Calculated properties

compound, space group, case, theory, result, experimental value
CaRb2F4, No. 139, -, r2SCAN, crystal density 3.476 g cm⁻³; mean nearest-neighbour (NN) spacing 2.363 Å; lattice parameter a 4.418 Å; unit cell dimension c 14.05 Å; average Ca-site bond length (6 nearest neighbors) 2.220 Å, -
wurtzite-derived BeSiN2, -, at 5 GPa, r2SCAN, lattice parameter a 4.939 Å; lattice parameter b 5.701 Å; unit cell dimension c 4.641 Å; crystal density 3.310 g cm⁻³; mean nearest-neighbour (NN) spacing 1.732 Å; minimum first-shell coordination distance d_min of Be 1.746 Å, "BeSiN2 (Pna21): a = 4.977, b = 5.747, c = 4.674 Å (diffraction, on the paper's own axes); BeSiN2 (Pna21) at ambient pressure: density 3.24 g/cm³ (298 K, X-ray)"
AlNbO4, I41md, -, TM, harmonic mean of the directional hole effective masses 1.685 m0, -
ordered CsK0.5Rb0.5PtC2, No. 8, -, r2SCAN, mean atomic volume 27 Å³/atom, -
MnMo2V, No. 216, -, MACE-MPA-0 (machine-learned potential), incompressibility 241 GPa, -
CuBaGe3, No. 107, -, r2SCAN, mean atomic volume 21 Å³/atom, -
GaAgTe2, No. 160, -, r2SCAN+SOC, mean atomic volume 31 Å³/atom, GaAgTe2 (I-42d): volume 29.51 Å³/atom (diffraction)
ordered AuGa0.5Al0.5Se2, No. 121, -, MACE-MPA-0 (machine-learned potential), formation energy from the elements -0.4 eV/atom, -
Pt3CoCa2, No. 12, -, PBEsol, net magnetization 0.0 μB per atom, -
Al2AuZr, No. 123, -, r2SCAN, mean atomic volume 17 Å³/atom, -
Co2Fe3, C2/m, +2.4% biaxial strain in the (001) plane, MEAM (force field), lowest zone-centre optic mode frequency (negative when imaginary) 78.03 cm⁻¹, -
InAlBP3, Cm, -, PBEsol, minimum first-shell coordination distance d_min of Al 2.339 Å; longest Al bond length in the first coordination shell 2.371 Å, -
InZnPtBa, No. 160, -, BLYP, formation energy from the elements -0.7 eV/atom, -
Ir2Si3, No. 194, -, PBEsol, lowest zone-centre optic mode frequency (negative when imaginary) 63.55 cm⁻¹, -
InGaS3, Cmc21, -1.5% biaxial strain in the (010) plane, r2SCAN+D3(BJ), mean atomic volume 22 Å³/atom, -
Al2CuAuO4, No. 187, lattice fixed to that of AuCuGa2O4, HSE06, theoretical band gap 2.2 eV, -